Calculated properties

At the DD-r2SCANH with spin-orbit coupling level, Pb4Ga4GeS12 in P-421c (on the r2SCAN structure) shows a computed smallest direct band-gap energy E_g,dir of 3.24 eV. As measured, Pb4Ga4GeS12 (P-421c) has a band gap of 2.28 eV (optical absorption edge).
According to HSE06+D3, CsCl-type thallium(I) iodide in Pm-3m, No. 221 has a unit-cell edge length a of 4.139 Å. Measurements on TlI (Pm-3m) find a = 4.198 Å (CsCl type).
At the r2SCANh level, phenakite-type FLiBe shows a computed smallest direct band-gap energy E_g,dir of 9.68 eV.
At the MS2 level, molybdenum diiodide in Cmce, No. 64 shows a net magnetic moment μ of 0.0 μB per atom.
According to PBE+D3, cubic perovskite potassium niobate has an isotropic modulus of rigidity of 118 GPa, an aggregate Young's modulus of 291 GPa, an effective isotropic Poisson ratio of 0.235, a C11 of 402 GPa, a C12 of 73.3 GPa and a C13 of 73.3 GPa. In experiments on it, the C11 is 255 GPa (cubic perovskite) and the C12 is 80 GPa (cubic perovskite).
According to revTPSS, BiCdO2Cl in P21/m has a heat of formation of -1.2 eV atom⁻¹.
According to r²SCAN, double perovskite Ba2MgWO6 in Fm-3m has a cohesive energy (E_c) of 6.09 eV atom⁻¹.
According to rVV10, hauerite (manganese disulfide) has an isotropic modulus of rigidity of 97.3 GPa, an aggregate Young's modulus of 234 GPa, an effective isotropic Poisson ratio of 0.200, a C11 of 321 GPa, a C12 of 34.3 GPa and a C13 of 34.3 GPa.
According to LDA, EuB6 in Pm-3m has a cell volume per atom of 10 Å^3/atom. When EuB6 (Pm-3m) is measured, the volume is 10.51 Å³/atom (diffraction).
At the MS2 level, NaIn(TeO3)2 in Pbca, No. 61 shows a unit-cell edge length a of 8.227 Å, a b lattice parameter of 13.594 Å and a lattice constant c of 10.686 Å. Experiment gives it a = 8.265, b = 13.568, c = 10.673 Å (298 K, diffraction, on the paper's own axes).
According to LDA, Li2GeO3 in Cmc21 has a static k value of 7. Experimentally, it has a static permittivity of 9.5.
At the PBE+D3 level, Ti2AlC MAX phase in P63/mmc shows a unit-cell edge length a of 3.030 Å and a lattice constant c of 13.564 Å. In experiments on it, a = 3.062, c = 13.668 Å (X-ray diffraction refinement).
At the revPBE level, holmium cobaltite in Pnma, No. 62 shows a unit-cell edge length a of 5.527 Å, a b lattice parameter of 7.423 Å and a lattice constant c of 5.164 Å. When HoCoO3 (Pnma) is measured, a = 5.416, b = 7.375, c = 5.144 Å (diffraction, on the paper's own axes).
According to r²SCAN, cerium dialuminide in Fd-3m, No. 227 has a heat of formation of -0.5 eV atom⁻¹. In experiments on it, the formation enthalpy is -39 kcal/mol, or -0.564 eV/atom (298 K).
At the GGA-PBEsol level, β-MgMoO4 in C2/m shows a heat of formation of -2.3 eV atom⁻¹. Measurements on MgMoO4 (C2/m) find a formation enthalpy of -1401.2 kJ/mol (298 K).
At the r²SCAN level, naquite (iron monosilicide) shows a cohesive energy (E_c) of 4.94 eV atom⁻¹.
At the GGA-PBE level, orthorhombic calcium chloride in Pnnm, No. 58 shows a unit-cell edge length a of 6.417 Å, a b lattice parameter of 6.487 Å and a lattice constant c of 4.191 Å. In experiments on CaCl2 (Pnnm), a = 6.24, c = 4.2 Å (on the paper's own axes).
At the r2SCAN+rVV10 level, berthierite (FeSb2S4) in Pnma shows a cohesive energy (E_c) of 3.62 eV atom⁻¹.
According to revPBE+D3, Ta4AlC3 in P63/mmc has a unit-cell edge length a of 3.066 Å and a lattice constant c of 24.395 Å. Measurements on it find a = 3.108, c = 24.057 Å (polycrystal, XRD).
At the HSE level, L21 Ni2VGa shows a heat of formation of -0.3 eV atom⁻¹.
At the RPBE level, double perovskite strontium yttrium tantalate (remark: of the electrons alone, at long wavelengths) shows a refractive index n of 2.08 and a n_max − n_min of 0.0102.
At the RPBE level, indium arsenide (remark: without LO-TO splitting) shows a highest phonon wavenumber at q = 0 (without LO–TO splitting) of 193 cm⁻¹. Measurements on it find a highest zone-centre phonon of 218.7 cm⁻¹ (zinc blende, 300 K, micro-Raman backscattering).
According to PBE0, Ga2SnGeS6 in Fdd2 (on the r2SCAN+rVV10 structure) has a computed smallest direct band-gap energy E_g,dir of 2.90 eV.
According to r2SCAN+rVV10, Tl2O in R-3m has a cell volume per atom of 23 Å^3/atom. Experiment gives Tl2O (R-3m) a volume of 22.51 Å³/atom (diffraction).